Simulation summary

As measured, unstrained SnSe2 (P-3m1) has a volume of 25.74 Å³/atom (diffraction).
Q: What does PBE+D3 give for CdI2-type SnSe2 (+2% strain applied along the [1-100] axis)?
A: The average volume per atom is 26.7 Å³/atom.

Experimentally, Nb2O5 (C2/m) has a volume of 14.64 Å³/atom (diffraction).
Q: What does GGA-PBE give for R-Nb2O5 (C2/m) (remark: doubtful: the pseudopotential, basis or grid may have caused an error)?
A: The average volume per atom is 14.3 Å³/atom.

Task: estimate the PBE+D3(BJ) result for BiSb3Te6 (R3m) (-2.4% strain applied along the [1-100] axis).
Answer: average volume per atom 31.7 Å³/atom

Task: estimate the GGA-PBE result for PtPd3Ge4 (Pm) (-2% equibiaxial strain in (001)).
Answer: average volume per atom 16.6 Å³/atom

Q: What does PET-OMat-S (machine-learned potential) give for SbAsTa2O8 (P1)?
A: The average volume per atom is 13.7 Å³/atom.

When HgS (F-43m) is measured, the volume is 25.05 Å³/atom (diffraction).
Task: estimate the Stillinger-Weber (force field) result for HgS (P6_3mc).
Answer: average volume per atom 25.1 Å³/atom

Task: estimate the PBE+U result for VBi4Al7O18 (P2).
Answer: average volume per atom 12.6 Å³/atom

Experiment gives SiO2 (P63/mmc) a volume of 15.23 Å³/atom (diffraction).
Task: estimate the GGA-PBE result for high tridymite (SiO2).
Answer: average volume per atom 17.3 Å³/atom

Q: What does PET-MAD-S 1.6 (machine-learned potential) give for Sc3InN4 (Pmmm)?
A: The average volume per atom is 11.6 Å³/atom.

Q: What does PET-OMAD-S (machine-learned potential) give for WPdSi (Cm)?
A: The average volume per atom is 14.3 Å³/atom.

Task: estimate the GGA-PBE result for Zn2SSe (P3m1).
Answer: average volume per atom 21.8 Å³/atom

Task: estimate the DFT-LDA result for Zn5S3SeTe (R3m) (-3.6% equibiaxial strain in (0001)).
Answer: average volume per atom 19.9 Å³/atom

Q: What does DFT-LDA give for ZrMoCN (P3m1)?
A: The average volume per atom is 11.2 Å³/atom.

Task: estimate the GGA-PBEsol result for Mg2CdO3 (Immm) (-1.5% biaxial strain in the (001) plane).
Answer: average volume per atom 10.5 Å³/atom

Q: What does WC give for Cd2SSe (Cm) (Cm order with 50% unlike pairs)?
A: The average volume per atom is 26.6 Å³/atom.

In the lab, unstrained BaTiO3 (R3m) shows a volume of 12.84 Å³/atom (diffraction).
Task: estimate the WC result for rhombohedral BaTiO3 (R3m) (-0.8% biaxial strain in the (10-10) plane).
Answer: average volume per atom 12.6 Å³/atom

Task: estimate the MACE-MPA-0 (machine-learned potential) result for Zr4Cr3N7 (C2/m) (-2% strain applied along the [100] axis).
Answer: average volume per atom 10.6 Å³/atom

Task: estimate the PET-MAD-S 1.6 (machine-learned potential) result for Al2TaNbO8 (Cm) (+1.2% equibiaxial strain in (001)).
Answer: average volume per atom 12.0 Å³/atom

In the lab, unstrained RuAl (Pm-3m) shows a volume of 13.39 Å³/atom (diffraction).
Task: estimate the PET-MAD-S 1.6 (machine-learned potential) result for B2 RuAl (+0.5% equibiaxial strain in (111)).
Answer: average volume per atom 13.3 Å³/atom

Task: estimate the PET-OMat-S (machine-learned potential) result for AgCuNiAl (F-43m).
Answer: average volume per atom 13.5 Å³/atom

Task: estimate the PW91 result for MgZn4S4Se (R3m).
Answer: average volume per atom 21.8 Å³/atom

Q: What does PET-OMAD-S (machine-learned potential) give for MgLa6Al (P4/mmm)?
A: The average volume per atom is 30.5 Å³/atom.

Task: estimate the PET-MAD-S 1.6 (machine-learned potential) result for InAl3N3As (P3m1).
Answer: average volume per atom 14.2 Å³/atom

When unstrained Co (Fm-3m) is measured, the volume is 11.13 Å³/atom (291 K, diffraction).
Task: estimate the DFT-LDA result for face-centered cubic Co (+0.5% strain applied along the [111] axis).
Answer: average volume per atom 10.0 Å³/atom

Task: estimate the PBE+D3(BJ) result for HfSnS2Se2 (Pm) (+1% strain applied along the [001] axis).
Answer: average volume per atom 24.0 Å³/atom

Q: What does MACE-MPA-0 (machine-learned potential) give for Mo3Fe3Sn2 (Amm2)?
A: The average volume per atom is 15.6 Å³/atom.

In experiments on SrTiO3 (Pm-3m) at ambient pressure, the volume is 11.91 Å³/atom (diffraction).
Task: estimate the rev-vdW-DF2 result for cubic SrTiO3 (Pm-3m) (pressurized to 20 GPa).
Answer: average volume per atom 11.0 Å³/atom

Task: estimate the MACE-MPA-0 (machine-learned potential) result for KScHf2O6 (Amm2).
Answer: average volume per atom 14.1 Å³/atom

Task: estimate the GGA-PBE result for ScYN2 (P3m1).
Answer: average volume per atom 13.1 Å³/atom

Task: estimate the DFT-LDA result for GaCu2InO4 (C2/m).
Answer: average volume per atom 12.1 Å³/atom

Q: What does r²SCAN give for Zr2WVN4 (Cm)?
A: The average volume per atom is 10.9 Å³/atom.

Task: estimate the r²SCAN result for GeSi2O6 (C2).
Answer: average volume per atom 12.9 Å³/atom